HfS2 in #29 by HSE (remark: without LO-TO splitting) → highest Γ-point phonon frequency 385 cm-1 [experimental value: HfS2 (1T, P-3m1): highest zone-centre phonon 340.2 cm⁻¹ (300 K, Raman scattering)]
InGaSeTe in #156 by r2SCAN+D4+SOC → formation enthalpy -0.50 eV/atom
Li2GeO3 in Cc by GGA-PBEsol → Voigt–Reuss–Hill shear modulus 38.27 GPa, VRH-averaged elastic modulus E 97.26 GPa, Poisson's ratio νH in the Hill approximation 0.271, longitudinal sound velocity vl (polycrystalline) 5.886 km s⁻¹, S-wave velocity of the polycrystalline material 3.301 km s⁻¹
CrMo2Si in #40 by HSE → mean atomic volume 13.3 A^3/atom